DFT results

[r2SCAN meta-GGA] trigonal InGaAlP3 (No. 156): direction-averaged hole mass mh (harmonic mean) = 0.274 m₀
[r²SCAN+rVV10] monoclinic In2BiSbS2 (No. 8) (remark: doubtful: it includes the strain energy of another functional's geometry): E_form = -0.45 eV atom⁻¹
[vdW-DF-cx] rhombohedral Mo3TeS8 (No. 166) (remark: doubtful: it includes the strain energy of another functional's geometry): energy of mixing ΔE_mix (reference states: TeS2 and MoS2, both in space group R-3m) = 196.9 meV atom⁻¹
[optB88-vdW] rock-salt ScSe (Fm-3m), +1.5% biaxial strain in the (110) plane: V/N = 20.8 Å^3/atom; vs experiment: unstrained ScSe (Fm-3m): volume = 20.09 Å³/atom (diffraction)
[PET-OMat-S (machine-learned potential)] cubic BaPbMo2O6 (No. 225): V/N = 13.9 Å^3/atom
[r2SCAN meta-GGA] cubic TiIr6Rh (No. 225): resistivity ρ at 300 K = 9.7 μΩ·cm
[r²SCAN+rVV10] rhombohedral Pb3MoO6 (No. 148): E_form = -1.61 eV atom⁻¹
[DFT (PBEsol)] rhombohedral PbCd5Te6 (No. 146): wavenumber of the lowest-lying optical phonon at the Brillouin zone centre (negative if imaginary) = 23.04 cm⁻¹
[DFT (PBEsol)] rhombohedral Hg4Zn3Se2Te5 (No. 160): stiffness matrix element C44 = 15.47 GPa, Poisson's ratio (Hill) = 0.340, polycrystalline P-wave velocity = 3.120 km s⁻¹, polycrystalline transverse sound velocity = 1.535 km s⁻¹, θD from the mean sound velocity = 165.2 K
[HSE06+BSE] orthorhombic MgO (No. 36): n(589 nm) with excitonic effects = 1.776; vs experiment: MgO (Fm-3m): refractive index = 1.71 (infrared, 1-5 um)
[BEEF-vdW] WSSe (R3m), +0.5% biaxial strain in the (0001) plane: E(ε) − E(0) = 0.682 meV atom⁻¹, average in-plane normal stress (+ tensile, − compressive) = 1.120 GPa
[PBEsol+D3] cubic CaMgGe (No. 216) (remark: doubtful): direction-averaged hole mass mh (harmonic mean) = 1.060 m₀
[HSE06+D3] orthorhombic GaS (No. 42): wavenumber of the lowest-lying optical phonon at the Brillouin zone centre (negative if imaginary) = 72.57 cm⁻¹
[DFT (PBEsol)] orthorhombic InGa2AlAs4 (No. 25) (remark: without LO-TO splitting): highest phonon wavenumber at q = 0 (without LO–TO splitting) = 364 cm⁻¹
[DFT-LDA] beta-Mg2Si, pressure: 1.5 GPa (remark: without LO-TO splitting): highest phonon wavenumber at q = 0 (without LO–TO splitting) = 301 cm⁻¹; vs experiment: Mg2Si (Fm-3m) at ambient pressure: highest zone-centre phonon = 266.9 cm⁻¹ (300 K, infrared-active TO mode)
[r2SCAN meta-GGA] rhombohedral ordered AlAs0.6Sb0.4 (No. 160): lattice constant a = 4.155 Å, c-axis lattice parameter = 51.01 Å, volumetric mass density = 3.939 g cm⁻³, average nearest-neighbor distance = 2.502 Å
[DFT (PBEsol)] Cd2Mg2STe3 (Amm2): V/N = 30.9 Å^3/atom
[r2SCAN meta-GGA] orthorhombic TaW2MoP4 (No. 25): electronic density of states near the Fermi level (within about 0.2 eV) = 0.429 states/eV per atom
[WC] tetragonal ScTaAg8 (No. 83): V/N = 17.0 Å^3/atom
[r²SCAN+D3(BJ)-ATM] tetragonal ordered AlP0.4As0.6 (No. 119): mean high-frequency relative permittivity = 7.845, n∞ (orientational average) = 2.801
[ωB97X] trigonal AgCs2GaF6 (No. 164): computed direct band gap = 10.04 eV
[DFT (PBEsol)] rhombohedral BaSiF (No. 166): V/N = 22.2 Å^3/atom
[MS2] rhombohedral CsKBrI (No. 160), +1% uniaxial deformation along [0001]: E(ε) − E(0) = 0.144 meV atom⁻¹, σ (uniaxial, tension positive) = 0.106 GPa
[DFT (PBEsol)] orthorhombic YRhC2 (No. 38) (remark: without LO-TO splitting): highest phonon wavenumber at q = 0 (without LO–TO splitting) = 1404 cm⁻¹
[HSE06 hybrid DFT] tetragonal Ta3W2Cu (No. 123): wavenumber of the lowest-lying optical phonon at the Brillouin zone centre (negative if imaginary) = 61.66 cm⁻¹
[rMS-RPBEl] orthorhombic Ba2MnO3 (No. 71) (remark: doubtful: it includes the strain energy of another functional's geometry): E_form = -2.20 eV atom⁻¹
[DFT (PBEsol)] triclinic B6N2P2SbAs (No. 1): incompressibility = 145 GPa
[AK13] LiNbO3-type ZnSnO3 (No. 161), +1.5% uniaxial deformation along [1-100]: mean high-frequency relative permittivity = 4.064, n∞ (orientational average) = 2.016
[HSE06 hybrid DFT] monoclinic Ag2SiTe3 (No. 14): computed bandgap energy = 1.06 eV
[vdW-DF-cx] cubic CaMg2La (No. 225): electronic density of states near the Fermi level (within about 0.2 eV) = 0.942 states/eV per atom, average electron speed at the Fermi level = 3.481 10⁵ m/s
[r²SCAN+rVV10] trigonal GaAl3N3P (No. 156): V/N = 13.3 Å^3/atom
[BEEF-vdW] monoclinic Ba2CdC3N6 (No. 12): V/N = 18.2 Å^3/atom